{"compound": "potassium lithium zinc telluride (KLiZnTe₂)", "space_group": "I4̄m2", "method": "TASK", "average electron effective mass [m_0]": 0.27}
{"compound": "CsAgAsCl₆", "space_group": "C2", "system": "uniaxial strain ∥ [001]: +1%", "method": "DFT-r2SCAN", "minimum optical phonon frequency ω_min at the Γ point (imaginary modes negative) [1/cm]": 24.70}
{"compound": "CaLa2Zn", "space_group": "P4/mmm", "system": "+0.8% biaxial strain in the (100) plane", "method": "DFT-HSE06", "cell volume per atom [A^3/atom]": 34.8}
{"compound": "GaAl2InPAs3", "space_group": "Pm", "method": "DFT-HSE06", "ΔE_mix vs. Pmm2 GaAl₃PAs₃ and Pmm2 GaIn₃PAs₃ [meV atom⁻¹]": 6.351}
{"compound": "intermetallic Y₆Zn₃AlGa₂", "space_group": "Immm", "system": "uniaxial strain ∥ [001]: +1.2%", "method": "DFT-r2SCAN", "minimum optical phonon frequency ω_min at the Γ point (imaginary modes negative) [1/cm]": 55.85}
{"compound": "B20 NiSi", "space_group": "P2₁3", "system": "uniaxial strain ∥ [111]: +2.4%", "observed": "unstrained NiSi (Pnma): volume 12.15 Å³/atom (diffraction)", "method": "DFT-HSE06", "cell volume per atom [A^3/atom]": 11.2}
{"compound": "intermetallic Pt₃Au", "space_group": "P6̄m2", "method": "DFT (LDA)", "theoretical E_gap [eV]": 0.00}
{"compound": "sodium lead bromide (Na₂PbBr₄)", "space_group": "Cmmm", "method": "TASK", "remark": "doubtful", "average electron effective mass [m_0]": 0.76}
{"compound": "Rh₃P₃I₄Cl₂", "space_group": "Cm", "method": "rVV10", "formation energy per atom [eV per atom]": -0.63}
{"compound": "Rb2AcYTe4", "space_group": "P2/m", "method": "AM05+SOC", "theoretical Eg (direct) [eV]": 1.293}
{"compound": "Ca₅SeS₃Te", "space_group": "Cm", "system": "in the unit cell of Sr₅SeS₃Te", "method": "DFT-r2SCAN", "static relative permittivity": 36.0}
{"compound": "intermetallic Na₂IrNi", "space_group": "R3m", "method": "PBEsol+SOC", "average DOS within approximately ±0.2 eV of the Fermi level [states/eV per atom]": 0.890, "largest atomic spin magnetic moment [Bohr magnetons]": 0.533, "maximum absolute m_orb over all atomic sites [Bohr magnetons]": 0.066}
{"compound": "CdSnSSe", "space_group": "R3̄m", "system": "in the unit cell of PbSnSSe", "method": "DFT-PBEsol", "minimum optical phonon frequency ω_min at the Γ point (imaginary modes negative) [1/cm]": -72.23}
{"compound": "yttrium boride (Y₂B)", "space_group": "R3̄m", "method": "PET-OMat-S (machine-learned potential)", "remark": "without LO-TO splitting", "maximum zone-center phonon frequency (no LO-TO splitting) [1/cm]": 386}
{"compound": "Si", "space_group": "Cmcm", "observed": "Si (diamond structure, Fd-3m): band gap 1.11 eV", "method": "r²SCAN+SOC", "theoretical E_gap [eV]": 0.00}
{"compound": "Pt4Ni", "space_group": "C2/m", "method": "DFT-r2SCAN", "average DOS within approximately ±0.4 eV of the Fermi level [states/eV per atom]": 0.964, "spin polarization ratio near the Fermi energy [%]": -5.78, "largest atomic spin magnetic moment [Bohr magnetons]": 1.108}
{"compound": "orthorhombic LaScO₃", "space_group": "Pnma", "system": "uniaxial strain ∥ [010]: -1.2%", "observed": "unstrained LaScO3 (Pnma): band gap 6.0 eV (onset of optical conductivity)", "method": "DFT-HSE06", "theoretical E_gap [eV]": 5.81}
{"compound": "SnGeSi₄", "space_group": "Cm", "method": "DFT-HSE06", "theoretical E_gap [eV]": 0.83}
{"compound": "titanium platinum telluride (Ti₆PtTe₂)", "space_group": "P6̄2m", "method": "DFT-PBEsol", "minimum optical phonon frequency ω_min at the Γ point (imaginary modes negative) [1/cm]": 88.23, "ab-plane electron-phonon resistivity at 300 K [μΩ-cm]": 198.1, "ρph(300 K) along c [μΩ-cm]": 29.63, "electron-phonon interaction constant lambda": 0.328, "electron mean free path at 300 K [nm]": 3.429}
{"compound": "HgCd5S4Te2", "space_group": "R3", "method": "DFT-PBEsol", "G_VRH [GPa]": 15.23, "Young's modulus E in the Hill approximation [GPa]": 41.54, "elastic tensor component C11 [GPa]": 72.54, "elastic tensor component C12 [GPa]": 42.51, "elastic tensor component C13 [GPa]": 36.51}
{"compound": "BeIn2SiN4", "space_group": "I-42m", "method": "SevenNet-0 (machine-learned potential)", "formation energy per atom [eV per atom]": -0.43}
{"compound": "BaAu2O4", "space_group": "I41/a", "system": "+2.4% uniaxial strain along [001], other dimensions held", "method": "BEEF-vdW", "theoretical E_gap [eV]": 1.28}
{"compound": "GaAl4P5", "space_group": "I-4", "system": "+0.8% biaxial strain in the (001) plane", "method": "DFT-r2SCAN", "strain along the (001) plane normal [%]": -0.768}
{"compound": "LaRuCoB2", "space_group": "I-4m2", "method": "DFT-r2SCAN", "ab-plane electron-phonon resistivity at 300 K [μΩ-cm]": 27.08, "ρph(300 K) along c [μΩ-cm]": 31.16, "electron-phonon interaction constant lambda": 0.209, "electron mean free path at 300 K [nm]": 11.22}
{"compound": "Nb6MoZn", "space_group": "I4/mmm", "method": "DFT-r2SCAN", "crystal density [g cm⁻³]": 8.627, "average nearest-neighbor distance [angstrom]": 2.815, "unit cell dimension a [angstrom]": 4.623, "c lattice constant [angstrom]": 12.95, "⟨d⟩ from the Mo site to its 8 NNs [angstrom]": 2.809}
{"compound": "Cs₃RbAs₄H₄", "space_group": "P1", "method": "DFT-HSE06", "cell volume per atom [A^3/atom]": 29.8}
{"compound": "NbRh3In2", "space_group": "P4/mmm", "method": "HSE03", "theoretical E_gap [eV]": 0.00}
{"compound": "intermetallic RuRhGa₂", "space_group": "Fm3̄m", "method": "HISS", "remark": "doubtful", "average electron speed at the Fermi level [10⁵ m/s]": 12.09}
{"compound": "intermetallic NbAl₅", "space_group": "R3̄c", "method": "MS1", "cell volume per atom [A^3/atom]": 16.3}
{"compound": "Mg₄N₂BrI", "space_group": "R3̄m", "method": "DFT-PBEsol", "average electron effective mass [m_0]": 0.17}
{"compound": "SbSeCl", "space_group": "C2/m", "system": "+3% (100) biaxial strain", "method": "rVV10", "cell volume per atom [A^3/atom]": 28.9}
{"compound": "BaSr2Y", "space_group": "P4/mmm", "method": "r²SCAN+SOC", "average DOS within approximately ±0.2 eV of the Fermi level [states/eV per atom]": 1.253, "average electron speed at the Fermi level [10⁵ m/s]": 1.867}